TaWMo (P3m1, No. 156) was studied in PET-OMat-S (machine-learned potential), where its mean atomic volume equals 17 Å^3/atom.

As measured, NaInS2 (rhombohedral layered, R-3m) has a highest zone-centre phonon of 293 cm⁻¹ (film, 300 K, Raman). Within PET-OMAD-S (machine-learned potential), NaInS2 (R-3m, No. 166) (remark: without LO-TO splitting) is found to have a highest-frequency Γ mode without LO–TO splitting of 278 cm⁻¹.

As measured, unstrained AlSb (F-43m) has a volume of 28.86 Å³/atom (diffraction). aluminum antimonide (AlSb) (uniaxially strained by +1.5% along [110]) was studied in rSCAN, where its mean atomic volume equals 30 Å^3/atom.

HfTaN2 (P-3m1, No. 164) was studied in GGA-PBEsol, where its bulk resistivity × MFP, basal plane equals 7.943 10⁻¹⁶ Ω m² and its out-of-plane (c-axis) ρλ product equals 18.91 10⁻¹⁶ Ω m².